SrCaCd$_2$Sn$_2$ (P3m1), on the lattice of SrCaZn2Sn2; GGA-PBEsol; average nearest-neighbor distance: 2.887 angstrom; mean radius of the first coordination shell around the cadmium site: 2.890 angstrom
MgZnCd$_5$O$_7$ (Cm); MACE-MPA-0 (machine-learned potential); V/N: 15.5 Å^3/atom
Na2SnGeCl6 (R3); PET-MAD-S 1.6 (machine-learned potential); softest optical mode frequency at q = 0 (negative if unstable): 44.86 1/cm
4H-SnS2 (P63mc), +3.38% shear strain between [1-100] and [0001]; DD-r2SCANH; calculated bandgap: 2.33 eV; vs experimental value: unstrained SnS2 (4-layer polytype, P63mc): band gap = 2.22 eV (optical absorption)
Ba$_2$GaTaO$_6$ (Fm-3m); MACE-MPA-0 (machine-learned potential); softest optical mode frequency at q = 0 (negative if unstable): 124.4 1/cm
TaPt$_5$ (C2/m), +3% biaxial strain in the (001) plane; HSE; V/N: 15.8 Å^3/atom
AlBP2 (Pmn21), +2.4% uniaxial strain along [001], other dimensions held; r²SCAN; average nearest-neighbor distance: 2.089 angstrom; shortest P–X distance (X in the first shell): 1.982 angstrom; first-shell P bond distance (max.): 2.110 angstrom
Cu$_2$SiSe$_3$ (Imm2), at 0.5 GPa; r²SCAN; softest optical mode frequency at q = 0 (negative if unstable): 52.62 1/cm
Zr$_2$Ag$_3$ (P4/nmm), -1% biaxial strain in the (100) plane; PET-MAD-S 1.6 (machine-learned potential) (remark: without LO-TO splitting); maximum zone-center phonon frequency (no LO-TO splitting): 204 1/cm
MgAl$_2$O$_4$ spinel, -1.5% uniaxial strain along [111]; HSEsol; calculated direct gap E$_g$,dir: 7.098 eV
Ta2CoP (Amm2); GGA-PBEsol (remark: without LO-TO splitting); maximum zone-center phonon frequency (no LO-TO splitting): 443 1/cm
hexagonal InGaO$_3$ (P6$_3$/mmc), +2.25% shear strain between [0001] and [11-20]; r2SCAN+D4; softest optical mode frequency at q = 0 (negative if unstable): 86.94 1/cm; direction-averaged optical dielectric constant: 4.074; static refractive index n(0) averaged over directions: 2.018
BeCd4SeTe4 (R3m); GGA-PBEsol; effective mass of electrons: 0.08 m₀
CdHg$_2$Zn$_2$Te$_5$ (R3m); DFT-LDA; V/N: 30.9 Å^3/atom
Al$_6$N$_5$P (P31m); LAK; V/N: 11.8 Å^3/atom
V6MoW3 (Amm2); PET-OMAD-S (machine-learned potential); V/N: 13.9 Å^3/atom
Y$_6$Zn$_4$GaSn (C2/m); PET-OMAD-S (machine-learned potential) (remark: without LO-TO splitting); maximum zone-center phonon frequency (no LO-TO splitting): 187 1/cm
Ta$_2$Ru$_3$IrAl$_2$ (P4mm); BLYP (remark: doubtful: it includes the strain energy of another functional's geometry); ΔH$_f$: -0.62 eV/atom
NiPtH6 (R-3); GGA-PBEsol; softest optical mode frequency at q = 0 (negative if unstable): 114.8 1/cm
Rh2PdSn (I4/mmm); PBEsol+SOC; density of states within about 0.2 eV of the Fermi energy: 1.302 states/eV per atom; Fermi-surface average of v$_F$: 2.431 10⁵ m/s
K$_2$Ag$_2$TiSe$_4$ (C222); GGA-PBEsol; Debye characteristic temperature from elastic data: 166.5 K
Y$_6$C$_2$NO$_3$ (C2/m); SevenNet-0 (machine-learned potential); V/N: 15.1 Å^3/atom
MgTiIrAl (F-43m); WC; calculated bandgap: 0.89 eV
BaNiAs2 (Cmcm); MVS; density of states within about 0.2 eV of the Fermi energy: 0.382 states/eV per atom
D019 WCo3 (P63/mmc), -2% biaxial strain in the (0001) plane; DFT-LDA; magnetic moment: 0.09 μB/atom
Nb$_4$Mo (P-1); HSE; density of states within about 0.4 eV of the Fermi energy: 0.913 states/eV per atom
LiZnP (P6$_3$mc); r²SCAN; V/N: 14.9 Å^3/atom; vs experimental value: LiZnP (F-43m): volume = 16.08 Å³/atom (diffraction)
tetragonal PbTiO$_3$ (P4mm), +1.5% shear strain between [001] and [100]; HSE; calculated bandgap: 3.06 eV
La$_3$LuS$_4$F$_4$ (Imm2); r²SCAN; ΔH$_f$: -3.35 eV/atom
Ca$_2$ZnCd$_3$Ga$_2$Al$_2$ (C2); r²SCAN; shortest Ca–X distance (X in the first shell): 3.234 angstrom; first-shell Ca bond distance (max.): 3.735 angstrom
Y$_6$Mg$_2$AlIn$_3$ (I4mm); GGA-PBEsol; incompressibility: 58 GPa
Na2La4Ta2S11O (P1), at 6 GPa; GGA-PBEsol; calculated bandgap: 1.02 eV